DFT results

* Ta8C3N5 (Pmmm, orthorhombic), Pmmm ordered phase, 54% dissimilar pairs: MACE-MPA-0 (machine-learned potential) average volume per atom 11.0 Å3/atom
* Sn5Ge4Pb (R3m): PBEsol ΔHf 0.11 eV atom⁻¹
* ordered Zr0.75Ti0.25O2 (P4/mmm, tetragonal): PBE (remark: doubtful) effective mass of electrons 2.00 mₑ
* PbTi2SnO6 (P4mm, tetragonal), (110)-plane biaxial strain: -0.75%: PBEsol average volume per atom 12.8 Å3/atom
* Ba3SrTa2O9 (P-3m1): LDA effective mass of electrons 0.67 mₑ
* hexagonal nickel(II) selenide (P63/mmc, hexagonal), (11-20)-plane biaxial strain: -2%: vdW-DF-cx average volume per atom 15.2 Å3/atom [observed: unstrained NiSe (P63/mmc): volume = 15.51 Å³/atom (diffraction)]
* ordered Mg0.2Cd0.8Se (I-4m2, tetragonal), uniaxial strain ∥ [110]: +2%: vdW-DF-cx strain energy per atom 0.737 meV per atom, uniaxial stress σ (positive in tension) 0.472 GPa
* CsRbSiBrI5 (Imm2, orthorhombic), (001)-plane biaxial strain: +0.8%: r²SCAN average volume per atom 41.4 Å3/atom
* B1 lithium chloride, +2% biaxial strain in (001), no Poisson relaxation: GW (G₀W₀@LDA) calculated direct band gap 8.944 eV [observed: unstrained LiCl (rock salt, Fm-3m): band gap = 9.4 eV (mostly low-temperature values)]
* CaCu5-type LaCo5, (0001)-plane biaxial strain: -2%: PBE average volume per atom 14.2 Å3/atom [observed: unstrained LaCo5 (P6/mmm): volume = 14.96 Å³/atom (diffraction)]
* LaScB4C4 (P4/m): PBEsol calculated Eg 0.00 eV
* MgSeO4 (Cmcm): r²SCAN (remark: doubtful: it includes the strain energy of another functional's geometry) ΔHf -1.56 eV atom⁻¹ [observed: MgSeO4 (phase not stated): formation enthalpy = -968.51 kJ/mol (298 K)]